Simulation summary

Calculations on Na3CdH5 (space group I4/mcm) with mBEEF yield a formation energy from the elements of -0.13 eV atom⁻¹.
Calculations on AlW<sub>2</sub>Sb<sub>3</sub> (space group P-4m2) with r2SCAN yield a formation energy from the elements of 0.36 eV atom⁻¹.
With r2SCAN, we obtain for NbKRb<sub>2</sub>O<sub>4</sub> (space group I-42m) a formation energy from the elements of -2.32 eV atom⁻¹.
With HSE06, we obtain for InNiY<sub>2</sub> (space group P4/mmm) (remark: doubtful: it includes the strain energy of another functional's geometry) a formation energy from the elements of -0.49 eV atom⁻¹.
Calculations on MoWC<sub>2</sub> (space group Pmm2) with r2SCAN-L yield a formation energy from the elements of -0.21 eV atom⁻¹.
Calculations on Rh<sub>2</sub>RuTi<sub>3</sub> (space group P4/mmm) with PET-OMat-S (machine-learned potential) yield a formation energy from the elements of -0.73 eV atom⁻¹.
With LDA, we obtain for TlKS<sub>5</sub> (space group Cm) a formation energy from the elements of -0.51 eV atom⁻¹.
With r2SCAN, we obtain for Si<sub>2</sub>AsN<sub>3</sub> (space group P2<sub>1</sub>) a formation energy from the elements of -0.14 eV atom⁻¹.
With r2SCAN, we obtain for Na<sub>2</sub>RbP (space group Fm-3m) a formation energy from the elements of -0.36 eV atom⁻¹.
Calculations on LiNiBa<sub>2</sub> (space group R3m) with HSE06 yield a formation energy from the elements of 0.08 eV atom⁻¹.
With HSE06, we obtain for Hf<sub>3</sub>Ta<sub>2</sub>Zr (space group P4/mmm) a formation energy from the elements of 0.24 eV atom⁻¹.
With PBEsol, we obtain for GaCuTe<sub>2</sub> (space group R-3m) a formation energy from the elements of -0.10 eV atom⁻¹. In experiments on GaCuTe2 (I-42d), the formation enthalpy is -168.2 kJ/mol.
With SevenNet-l3i5 (machine-learned potential), we obtain for MgZn3Se4 (space group P-4m2) a formation energy from the elements of -0.84 eV atom⁻¹.
With HSE06, we obtain for CuHg2AlTe4 (space group I-4) (remark: doubtful: it includes the strain energy of another functional's geometry) a formation energy from the elements of -0.40 eV atom⁻¹.
With r2SCAN+rVV10, we obtain for AuPtSr<sub>4</sub> (space group P4/mmm) a formation energy from the elements of -0.59 eV atom⁻¹.
With r2SCAN, we obtain for Co<sub>4</sub>NiCu (space group F-43m) a formation energy from the elements of 0.23 eV atom⁻¹.
With RPA@r2SCAN, we obtain for ScLi<sub>2</sub>BO<sub>4</sub> (space group I-4) a formation energy from the elements of -2.76 eV atom⁻¹.
With rVV10, we obtain for CdPb<sub>2</sub>O<sub>2</sub>ICl (space group Cm) a formation energy from the elements of -1.26 eV atom⁻¹.
Calculations on Ga<sub>5</sub>PtSc<sub>3</sub> (space group P-62m) with r2SCAN yield a formation energy from the elements of -0.88 eV atom⁻¹.
Calculations on RhAgS<sub>2</sub> (space group R-3m) with PET-OMat-S (machine-learned potential) yield a formation energy from the elements of -0.37 eV atom⁻¹.
Calculations on Nb2C (space group P-3m1) with r2SCAN yield a formation energy from the elements of -0.62 eV atom⁻¹. When Nb2C (cph metal sublattice) is measured, the formation enthalpy is -195 kJ/mol (298 K).
Calculations on Cu<sub>3</sub>SbS<sub>4</sub> (space group P-43m) with r2SCAN yield a formation energy from the elements of -0.32 eV atom⁻¹. In the lab, Cu3SbS4 (I-42m) shows a formation enthalpy of -248 kJ/mol (powder, 298 K, EMF).
With AM05, we obtain for CdMg<sub>3</sub>Au<sub>2</sub>Pd<sub>6</sub> (space group I4mm) (remark: doubtful: it includes the strain energy of another functional's geometry) a formation energy from the elements of -0.48 eV atom⁻¹.
Calculations on Pd<sub>8</sub>V<sub>3</sub>Nb (space group C2/m) with LDA (remark: doubtful: it includes the strain energy of another functional's geometry) yield a formation energy from the elements of -0.33 eV atom⁻¹.
Calculations on SSe<sub>2</sub> (space group P4<sub>1</sub>2<sub>1</sub>2) with HSE06 yield a formation energy from the elements of 0.42 eV atom⁻¹.
Calculations on Ga<sub>4</sub>InP<sub>4</sub>Sb (space group R3m) with PBEsol yield a formation energy from the elements of -0.26 eV atom⁻¹.
With r2SCAN, we obtain for ZnPb<sub>4</sub>S<sub>3</sub>Se<sub>2</sub> (space group I4mm) a formation energy from the elements of -0.62 eV atom⁻¹.
Calculations on SnSiO<sub>4</sub> (space group C222<sub>1</sub>) with SevenNet-0+D3(BJ) (machine-learned potential) yield a formation energy from the elements of -2.12 eV atom⁻¹.
Calculations on Ti<sub>2</sub>Si (space group I4/mcm) with SevenNet-l3i5 (machine-learned potential) yield a formation energy from the elements of -0.66 eV atom⁻¹.
With PET-MAD-S 1.6 (machine-learned potential), we obtain for Cu<sub>2</sub>GeS<sub>3</sub> (space group Cmc2<sub>1</sub>) a formation energy from the elements of -0.43 eV atom⁻¹. In the lab, Cu2GeS3 (Cc) shows a formation enthalpy of -213.7 kJ/mol (298 K, EMF).
Calculations on In6NP4As (space group P3m1) with PET-OMat-S (machine-learned potential) yield a formation energy from the elements of -0.10 eV atom⁻¹.
With r2SCAN+SOC, we obtain for Al<sub>3</sub>Ru<sub>6</sub>TaZr<sub>2</sub> (space group Cmmm) a formation energy from the elements of -0.74 eV atom⁻¹.